First-principles data

half-Heusler ScPdSb / PBEsol / density ρ: 7.276 g cm⁻³ / mean NN distance: 2.725 Å / a: 6.294 Å / average Pd-site bond length (8 nearest neighbors): 2.725 Å
IrSe2 (space group P4_2/mnm) / r2SCAN / density ρ: 9.342 g cm⁻³ / mean NN distance: 2.460 Å / a: 5.653 Å / lattice parameter c: 3.895 Å / average Se-site bond length (3 nearest neighbors): 2.474 Å
YScN2 (space group P-4m2) / PBEsol / density ρ: 4.223 g cm⁻³ / mean NN distance: 2.149 Å / a: 3.578 Å / lattice parameter c: 4.971 Å / average Sc-site bond length (4 nearest neighbors): 2.118 Å
Ti2MoCN2 (space group P3m1) / PBEsol / density ρ: 6.659 g cm⁻³ / mean NN distance: 2.101 Å / a: 2.996 Å / lattice parameter c: 7.435 Å / average Mo-site bond length (6 nearest neighbors): 2.167 Å
ThCr2Si2-type SrCo2Si2 / PBEsol / density ρ: 5.456 g cm⁻³ / mean NN distance: 2.427 Å / a: 3.899 Å / lattice parameter c: 10.48 Å / average Sr-site bond length (16 nearest neighbors): 3.201 Å; vs measured: a = 3.974 Å (powder X-ray diffraction)
TaWGe4 (space group P4/mmm) / PBEsol / density ρ: 11.81 g cm⁻³ / mean NN distance: 2.711 Å / a: 3.330 Å / lattice parameter c: 8.310 Å / average Ge-site bond length (10 nearest neighbors): 2.742 Å
CaPt5 (space group P6/mmm) / PBEsol / density ρ: 15.76 g cm⁻³ / mean NN distance: 2.730 Å / a: 5.314 Å / lattice parameter c: 4.375 Å / average Ca-site bond length (18 nearest neighbors): 3.317 Å; vs measured: a = 5.322, c = 4.368 Å (Cu5Ca type)
Ta2Ag (space group P-3m1) / PBEsol / density ρ: 14.84 g cm⁻³ / mean NN distance: 2.611 Å / a: 4.822 Å / lattice parameter c: 2.611 Å / average Ta-site bond length (14 nearest neighbors): 3.029 Å
NbMo3N4 (space group P-6m2) / PBEsol / density ρ: 9.056 g cm⁻³ / mean NN distance: 2.159 Å / a: 2.856 Å / lattice parameter c: 11.34 Å / average Nb-site bond length (6 nearest neighbors): 2.182 Å
TaGaN2 (space group P3m1) / PBEsol / density ρ: 9.426 g cm⁻³ / mean NN distance: 1.980 Å / a: 3.153 Å / lattice parameter c: 5.702 Å / average Ga-site bond length (4 nearest neighbors): 1.945 Å
TiIn3N4 (space group Pm-3m) / PBEsol / density ρ: 7.774 g cm⁻³ / mean NN distance: 2.288 Å / a: 4.575 Å / mean Ti–neighbor distance (6 nearest neighbors): 2.288 Å / mean In–neighbor distance (6 nearest neighbors): 2.288 Å
Ca3NSb (space group Pm-3m), -1.6% uniaxial strain along [001] / PBEsol / density ρ: 3.878 g cm⁻³ / mean NN distance: 2.583 Å / minimum first-shell coordination distance d_min of Ca: 2.363 Å / distance from Ca to its farthest first-shell neighbor: 2.408 Å / mean lateral strain ε_lat: 0.258 %